{"compound": "Ge5Si", "space_group": "P3m1", "system": "(11-20) face, 6.1 Å film, hydrogen-capped", "method": "RPBE", "theoretical smallest direct gap [eV]": 1.583}
{"compound": "InGa4As5", "space_group": "R3m", "method": "PBEsol", "lowest q = 0 optical phonon frequency ν_opt (minus sign if imaginary) [1/cm]": 36.47}
{"compound": "titanium(III) oxybromide", "space_group": "Pmmn", "method": "LDA", "formation energy per atom [eV atom⁻¹]": -2.54}
{"compound": "SnSi5", "space_group": "P-3m1", "method": "PBEsol", "lattice parameter a [Å]": 3.947, "cell length c [Å]": 19.68}
{"compound": "TaWN2", "space_group": "Pmm2", "system": "carbon replacing nitrogen (next to 2 Ta and 4 W), 16.7% C", "method": "r2SCAN", "DOS within ~0.4 eV of EF [states/eV per atom]": 0.302}
{"compound": "tantalum(IV) sulfide", "system": "neutral sulfur vacancy defect in a sheet, 36-atom cell", "method": "PBEsol", "DOS within ~0.4 eV of EF [states/eV per atom]": 0.333}
{"compound": "SnPtS4", "space_group": "P2/m", "system": "two-dimensional structure, 1 layer", "method": "r²SCAN+rVV10", "ionization potential [eV]": 6.39}
{"compound": "monoclinic Li2ZrO3", "space_group": "C2/c", "method": "WC", "remark": "doubtful: it includes the strain energy of another functional's geometry", "formation energy per atom [eV atom⁻¹]": -2.80, "expt.": "formation enthalpy = -1762 kJ/mol (298 K, Kubaschewski's thermochemical tables)"}
{"compound": "Tl3NbS2Se2", "space_group": "Fmm2", "method": "rSCAN", "theoretical energy band gap [eV]": 2.06}
{"compound": "WMo2", "space_group": "Fmmm", "system": "(001) face, 13.3 Å film", "method": "PBEsol", "DOS within ~0.2 eV of EF [states/eV per atom]": 0.761}
{"compound": "CsPbBr2Cl", "space_group": "P4/mmm", "method": "PBE", "mean atomic volume [Å³/atom]": 41.5}
{"compound": "Hf3Ge3N8", "space_group": "Imm2", "system": "C substituting for N (next to 2 Ge and 2 Hf), 1 in 16", "method": "r²SCAN+D3(BJ)", "substitutional energy [eV]": 3.49}
{"compound": "GaAl4P5", "space_group": "Imm2", "system": "neutral P vacancy (next to 3 Al and 1 Ga), 30-atom cell", "method": "r2SCAN", "total magnetic moment per cell [Bohr magnetons]": 1, "largest single-site spin moment (m_max) [Bohr magnetons]": 0.090}
{"compound": "ScInSi2O7", "space_group": "C2", "method": "r2SCAN", "remark": "doubtful: it includes the strain energy of another functional's geometry", "formation energy per atom [eV atom⁻¹]": -3.00}
{"compound": "SrCa", "space_group": "P4/mmm", "method": "PBE", "mass per unit volume [g/cm^3]": 2.196, "mean nearest-neighbor separation [Å]": 4.078, "Ca–neighbour distance averaged over the 12 closest atoms [Å]": 4.087, "Sr–neighbour distance averaged over the 12 closest atoms [Å]": 4.087}
{"compound": "LiSbSe2", "system": "Cl substituting for Se (6-fold site) in a sheet, 1 in 16", "method": "PBE", "remark": "doubtful", "vacuum work function [eV]": 4.41}
{"compound": "HfTiC2", "space_group": "C2/m", "system": "niobium replacing titanium, 25% Nb", "method": "PBEsol", "lattice parameter a [Å]": 10.50, "unit-cell edge length b [Å]": 3.169, "cell length c [Å]": 5.484, "⟨d⟩ from the doped site to its 6 NNs [Å]": 2.229, "change in cell volume per atom [%]": 1.011}
{"compound": "stannic oxide", "space_group": "P6_3mc", "method": "LDA", "hole effective mass (harmonic mean over directions) [m_0]": 1.331}
{"compound": "zirconium mononitride", "system": "(10-10)-oriented film, about 8 Å thick", "method": "PBEsol", "vacuum work function [eV]": 3.43}
{"compound": "Zn2STe", "space_group": "R3m", "system": "copper replacing zinc (next to 3 S and 1 Te), 1 in 14", "method": "PET-OMat-S (machine-learned potential)", "substitutional energy [eV]": 1.00}
{"compound": "zircon-type thorium orthogermanate", "system": "lanthanum replacing thorium, 1 in 6", "method": "PET-OMat-S (machine-learned potential)", "substitutional energy [eV]": 2.94}
{"compound": "Ga5As2Sb3", "space_group": "R3m", "method": "PBE", "lattice parameter a [Å]": 4.272, "cell length c [Å]": 52.19, "mass per unit volume [g/cm^3]": 5.216, "mean nearest-neighbor separation [Å]": 2.578, "shortest interatomic distance [Å]": 2.484}
{"compound": "Li2RhPtGa4", "space_group": "R-3m", "method": "vdW-DF2", "DOS within ~0.4 eV of EF [states/eV per atom]": 0.317}
{"compound": "ZnCdTi3O8", "space_group": "R3m", "method": "r2SCAN", "mean atomic volume [Å³/atom]": 12.0}
{"compound": "In4Br3Cl", "space_group": "Cm", "method": "revTPSS", "hole effective mass (harmonic mean over directions) [m_0]": 0.368}
{"compound": "GaAl3N2P2", "space_group": "Pm", "system": "neutral aluminum vacancy defect (site 3 of 3), 32-atom cell", "method": "PBE+D3", "remark": "doubtful: the moment doesn't fit the electron count, so bands are partly filled on this k-mesh", "total magnetic moment per cell [Bohr magnetons]": 1.327, "largest single-site spin moment (m_max) [Bohr magnetons]": 0.349}
{"compound": "Li2PdH2", "space_group": "Fmmm", "method": "HSE06", "theoretical energy band gap [eV]": 0.00}
{"compound": "Pt4S2Se3Te3", "space_group": "P3m1", "method": "PBEsol", "DOS within ~0.4 eV of EF [states/eV per atom]": 0.330}
{"compound": "HgZnSeTe", "space_group": "P3m1", "system": "(11-20) face, 10.8 Å film", "method": "HSE03", "electron affinity χ [eV]": 4.31}
{"compound": "SnSb2Te4", "space_group": "R-3m", "system": "sheet, 2 layers", "method": "rev-vdW-DF2", "mean nearest-neighbor separation [Å]": 3.078, "out-of-plane distance between the outermost atoms [Å]": 24.98, "average layer spacing d_avg [Å]": 13.86}
{"compound": "Janus SnSSe", "system": "two-dimensional structure, 2 layers", "method": "r²SCAN+D3(BJ)", "mean nearest-neighbor separation [Å]": 2.627, "out-of-plane distance between the outermost atoms [Å]": 9.143, "average layer spacing d_avg [Å]": 6.103}
{"compound": "CdHgSSe", "space_group": "P3m1", "system": "antimony replacing selenium, 1 in 9", "method": "HSE06", "total magnetic moment per cell [Bohr magnetons]": 1, "largest single-site spin moment (m_max) [Bohr magnetons]": 0.253}